Computed values

BaSrCa4P4 [C2/m] was studied in LDA, where its E_f equals -1.2 eV per atom.
Within PET-OMat-S+D3(BJ) (machine-learned potential), triclinic HfZrSe4I4 [P1, No. 1] is found to have an E_f of -1.1 eV per atom.
A nanosheet of orthorhombic TaMoS3Se [Pmc2_1, No. 26] (1 layer) was studied in LDA (remark: doubtful: it includes the strain energy of another functional's geometry), where its E_f equals -1.0 eV per atom.
Within r2SCAN+rVV10, cubic AuNiSb [F-43m, No. 216] is found to have an E_f of -0.1 eV per atom.
Within r2SCAN+SOC, CaPtAl [Pbcm] (remark: doubtful: it includes the strain energy of another functional's geometry) is found to have an E_f of -1.0 eV per atom.
orthorhombic TiPdP [Pnma, No. 62] was studied in SevenNet-l3i5 (machine-learned potential), where its E_f equals -0.9 eV per atom.
Within PET-OMat-S (machine-learned potential), tetragonal MgTiNi [P4/nmm, No. 129] is found to have an E_f of -0.3 eV per atom.
Co5Pt6Ni [Immm] was studied in r²SCAN (remark: doubtful: it includes the strain energy of another functional's geometry), where its E_f equals -0.1 eV per atom.
Within r²SCAN, tetragonal In2Ga3P5 [I-4m2, No. 119] is found to have an E_f of -0.4 eV per atom.
monoclinic AgIn [P2_1/m, No. 11] was studied in LDA (remark: doubtful: it includes the strain energy of another functional's geometry), where its E_f equals 0.0 eV per atom.
Within PBEsol, monoclinic Ba3La3As2PSe3 [Cm, No. 8] is found to have an E_f of -1.7 eV per atom.
Within PBEsol, Ga4Ta3NbO16 [C2] is found to have an E_f of -2.5 eV per atom.
Within r²SCAN, ZrRhCuIn [F-43m] is found to have an E_f of -0.5 eV per atom.
WTi3Mo2C6 [C2/m] was studied in r2SCAN+SOC (remark: doubtful: it includes the strain energy of another functional's geometry), where its E_f equals -0.6 eV per atom.
NaLuO2 [R-3m] was studied in r2SCAN+rVV10, where its E_f equals -3.1 eV per atom.
cubic AuCu [Pm-3m, No. 221] was studied in LDA (remark: doubtful: it includes the strain energy of another functional's geometry), where its E_f equals 0.0 eV per atom. When AuCu (P4/mmm) is measured, the formation enthalpy is -18 kJ/mol (at 320 K, by liquid tin solution calorimetry).
Within SG4, monoclinic In2AlF6 [C2/m, No. 12] (remark: doubtful: it includes the strain energy of another functional's geometry) is found to have an E_f of -2.6 eV per atom.
monoclinic TaNb3P4 [Cm, No. 8] was studied in r²SCAN, where its E_f equals -1.1 eV per atom.
Within LDA, trigonal ScGa2F9 [P-3m1, No. 164] (remark: doubtful: it includes the strain energy of another functional's geometry) is found to have an E_f of -3.2 eV per atom.
orthorhombic W6Mo [Fmmm, No. 69] was studied in vdW-DF3-opt2 (remark: doubtful: it includes the strain energy of another functional's geometry), where its E_f equals 0.0 eV per atom.
rhombohedral FeCo2Ni [R3m, No. 160] was studied in PET-OMat-S (machine-learned potential), where its E_f equals 0.0 eV per atom.
Within r2SCAN+D3(BJ)-ATM, tetragonal ZrTiPd [P4/mmm, No. 123] is found to have an E_f of -0.5 eV per atom.
Within LDA, RuCuAl3 [I4mm] (remark: doubtful: it includes the strain energy of another functional's geometry) is found to have an E_f of -0.4 eV per atom.
Within SOGGA, In4Ga3Te6Se [P-1] is found to have an E_f of -0.3 eV per atom.